Simulation summary

Task: estimate the PET-MAD-S 1.6 (machine-learned potential) result for scheelite strontium tungsten oxide.
Answer: volume per atom 15 Å³/atom

Measurements on Sb2SeTe2 (R-3m) find a volume of 30.32 Å³/atom (302 K, diffraction).
Q: What does rev-vdW-DF2 give for tetradymite-type Sb2SeTe2?
A: The volume per atom is 32 Å³/atom.

Q: What does SCAN give for SiGeO4 in Cmmm?
A: The volume per atom is 9 Å³/atom.

Task: estimate the SevenNet-0 (machine-learned potential) result for Ga2Al5BN8 in P3m1.
Answer: volume per atom 10 Å³/atom

Task: estimate the PBEsol result for W10GeSi5 in Fmm2 (under uniaxial strain of +1.2% in the [010] direction).
Answer: volume per atom 14 Å³/atom

Q: What does PET-OMAD-S (machine-learned potential) give for In4PAs2Sb in Pmm2?
A: The volume per atom is 29 Å³/atom.

When unstrained SiC (8-layer polytype, P63mc) is measured, the volume is 10.34 Å³/atom (diffraction).
Q: What does CHGNet 0.3.0 (machine-learned potential) give for 8H-carborundum in P63mc (under biaxial strain of +1.5% in the (0001) plane)?
A: The volume per atom is 11 Å³/atom.

Q: What does PET-OMat-S (machine-learned potential) give for AgWO3 in Pm-3m?
A: The volume per atom is 13 Å³/atom.